Calculated properties

Compound	Symmetry	System	measured	Functional	Remark	Result
CaZn5As4	P-3m1	-	-	LAK	-	mean density of states in a window of roughly ±0.2 eV centred on EF 0.086 states/eV per atom
CoAsO₄	#12	-	-	evGW0@PBEsol	-	computed bandgap 2.88 eV
HgSbP	P3m1	-	-	HSE	doubtful: it includes the strain energy of another functional's geometry	formation energy from the elements 0.12 eV atom⁻¹
In₇P₂AsSb₄	#160	-	-	GGA-PBEsol	without LO-TO splitting	maximum zone-center phonon frequency (no LO-TO splitting) 297 cm^-1
TlLiCa3O4	Cm	-	-	GGA-PBEsol	-	lowest optical-branch frequency at the BZ center (negative for an imaginary mode) 15.46 cm^-1; average ε∞ 4.671; isotropically averaged refractive index n(λ → ∞) 2.161
V₂MoCr	#216	-1.5% biaxial strain parallel to (001)	-	HSE	without LO-TO splitting	maximum zone-center phonon frequency (no LO-TO splitting) 340 cm^-1
Al6As5Sb	P3m1	on the lattice of Ga6As5Sb	-	M06-2X	-	computed smallest direct gap 3.555 eV
Ru₂PtPd	#123	-	-	HSE	-	bulk modulus 292 GPa
SrCu₅	#216	-	-	r²SCAN	-	lowest optical-branch frequency at the BZ center (negative for an imaginary mode) 56.98 cm^-1
CuPt-ordered In₀.₅Al₀.₅P	-	-3% biaxial strain parallel to (0001)	-	SCAN+rVV10	-	ΔE vs. the undeformed cell 23.27 meV/atom; mean biaxial stress (tension positive) -5.554 GPa
chalcopyrite zinc tin phosphide	-	-	band gap 1.45 eV (298 K)	HSE	-	computed smallest direct gap 1.755 eV
HfZrV₂Ge₂	#107	-	-	r²SCAN	-	lattice parameter a 3.720 angstrom; length of lattice vector c 14.44 angstrom; crystallographic density Dx 8.589 g/cc; mean nearest-neighbor separation 2.650 angstrom
B₂NP	#26	-1.2% biaxial strain parallel to (100)	-	GAM	-	atomic volume 8.5 Å³/atom
CaLaPt	#63	-	-	r2SCAN+rVV10	-	mean density of states in a window of roughly ±0.2 eV centred on EF 0.786 states/eV per atom
CeOHI	#166	-	-	HSE06+D3(BJ)	-	formation energy from the elements -2.11 eV atom⁻¹
HfSn₃S₃Se₅	#156	[112̄0] axis strained uniaxially by +0.5%	-	r2SCAN+D3(BJ)	-	mean lateral strain ε_lat -0.131 %
Sc3Pd2Zn	P4/mmm	-	-	GGA-PBEsol	-	formation energy from the elements -0.73 eV atom⁻¹
Ti₃C₂Ge MAX phase	-	+0.8% biaxial strain parallel to (0001)	-	SevenNet-l3i5 (machine-learned potential)	-	ΔE vs. the undeformed cell 1.757 meV/atom; mean biaxial stress (tension positive) 2.781 GPa
Zr₃Nb₃N₄	#155	lattice parameters set to Zr₃Mo₃N₄ values	-	r2SCAN+SOC	-	mean density of states in a window of roughly ±0.2 eV centred on EF 0.497 states/eV per atom
GaSb (gallium antimonide)	#136	-	GaSb (F-43m): highest zone-centre phonon 226 cm⁻¹ (by Raman scattering, on a bulk sample)	MACE-MPA-0+D3(BJ) (machine-learned potential)	without LO-TO splitting	maximum zone-center phonon frequency (no LO-TO splitting) 221 cm^-1
ordered W₀.₅Mo₀.₅Pt₂	#123	[001] axis strained uniaxially by +1.6%	-	DFT-LDA	-	computed bandgap 0.00 eV
RbTaOBr4	C2	-	-	r2SCAN+D3(BJ)	doubtful	me* 1.44 m₀
In₂Ga₂PAs₃	#156	at p = 4 GPa	-	HSE	-	computed bandgap 0.74 eV
Sc₂TiO	#194	lattice parameters set to Sc₂ZrO values	-	HSE	-	mean density of states in a window of roughly ±0.2 eV centred on EF 0.676 states/eV per atom
Cd₃Zn₄Se₇	#160	-2% biaxial strain parallel to (0001)	-	Stillinger-Weber (force field)	-	atomic volume 24.1 Å³/atom
IrCuZnAl	#119	lattice parameters set to IrCuZnGa values	-	HSE	-	mean density of states in a window of roughly ±0.2 eV centred on EF 0.236 states/eV per atom; average Fermi velocity 9.033 10⁵ m/s
In₅AlP₄As₂	#156	-	-	HSE	-	lattice parameter a 4.164 angstrom; length of lattice vector c 20.51 angstrom; crystallographic density Dx 4.717 g/cc; mean nearest-neighbor separation 2.524 angstrom; shortest As–X distance (X in the first shell) 2.521 angstrom; longest As bond length in the first coordination shell 2.653 angstrom
NbTiSi2	Amm2	-	-	HSE	-	atomic volume 14.9 Å³/atom
K₂Na₄BiAs	#25	-	-	PET-MAD-S 1.6 (machine-learned potential)	-	lowest optical-branch frequency at the BZ center (negative for an imaginary mode) 48.34 cm^-1
Li₁₀N₃Br	#187	-1% biaxial strain parallel to (0001)	-	HSE	-	strain perpendicular to the (0001) plane 0.135 %
Ga2Al2Sb3As	Pmm2	-	-	HSE	-	computed smallest direct gap 1.097 eV
Sc₂RuCu₂	#139	-	-	HSE	-	mean density of states in a window of roughly ±0.2 eV centred on EF 0.351 states/eV per atom